First-principles data

Task: estimate the PBE0 result for 2H-barium nickelate in P6₃/mmc, no. 194.
Answer: calculated maximum gap around the Fermi energy 4.004 eV and calculated E_LUMO − E_HOMO 4.004 eV

As measured, Si0.5Ge0.5 (alloy, amorphous) has an optical gap of 1.45 eV (film, hydrogenated a-Si,Ge:H, about 50 at.% Ge, glow discharge, Tauc plot).
Task: estimate the GGA-PBEsol result for Bi substituting for Si (site 6 of 7) in SiGe in P1 (1 in 14).
Answer: calculated maximum gap around the Fermi energy 0.300 eV and calculated E_LUMO − E_HOMO 0.000 eV

Measurements on MoO3 (orthorhombic layered, Pnma) find a band gap of 3.0 eV.
Q: What does SCAN+rVV10 give for molybdenum trioxide in P1, no. 1?
A: The calculated maximum gap around the Fermi energy is 1.872 eV and the calculated E_LUMO − E_HOMO is 1.872 eV.

Task: estimate the DD-r2SCANH result for a molybdenum atom occupying a tantalum lattice site (Mo_Ta) in wolframite-type scandium tantalate (1 in 4) (remark: doubtful).
Answer: calculated maximum gap around the Fermi energy 2.703 eV

Q: What does HSE give for a neutral oxygen-site vacancy (V_O) (2-fold site) in hexagonal lithium potassium sulfate (42-atom cell)?
A: The calculated maximum gap around the Fermi energy is 5.956 eV and the calculated E_LUMO − E_HOMO is 5.956 eV.

Task: estimate the HLE16 result for a neutral indium-on-hafnium antisite defect (In_Hf) in MgIn₂HfO₆ (magnesium indium hafnium oxide) in R3, no. 146 (40-atom cell).
Answer: calculated maximum gap around the Fermi energy 3.439 eV and calculated E_LUMO − E_HOMO 0.000 eV

Q: What does LDA give for a lead atom occupying a copper lattice site (Pb_Cu) in Ag₃CuCl₄ (silver copper chloride) in I4̄2m, no. 121 (1 in 4)?
A: The calculated maximum gap around the Fermi energy is 0.263 eV and the calculated E_LUMO − E_HOMO is 0.000 eV.

Q: What does HSE give for SnSi7C8 in Pmm2?
A: The calculated maximum gap around the Fermi energy is 1.768 eV and the calculated E_LUMO − E_HOMO is 1.768 eV.

Q: What does HSE give for a neutral bromine-site vacancy (V_Br) in actinium oxybromide in P4/nmm, no. 129 (24-atom cell)?
A: The calculated maximum gap around the Fermi energy is 3.731 eV, the calculated E_LUMO − E_HOMO is 0.863 eV, the total magnetization of the cell is 1 μB and the maximum spin magnetic moment on a single atom is 0.028 μB.

Task: estimate the B3PW91 result for a neutral Se vacancy (site 1 of 2) in Cd5ZnS2Se4 in P31m (36-atom cell).
Answer: calculated maximum gap around the Fermi energy 2.754 eV and calculated E_LUMO − E_HOMO 2.754 eV

Q: What does GGA-PBEsol give for a ruthenium atom occupying a tungsten lattice site (Ru_W) (4-fold site) in lanthanum(III) tungstate in C2/c, no. 15 (1 in 6) (remark: doubtful)?
A: The calculated maximum gap around the Fermi energy is 1.552 eV.

Q: What does r2SCAN0 give for a neutral O vacancy (next to 2 Zn) in Sr2ZnO3 in Immm (30-atom cell)?
A: The calculated maximum gap around the Fermi energy is 1.570 eV and the calculated E_LUMO − E_HOMO is 1.404 eV.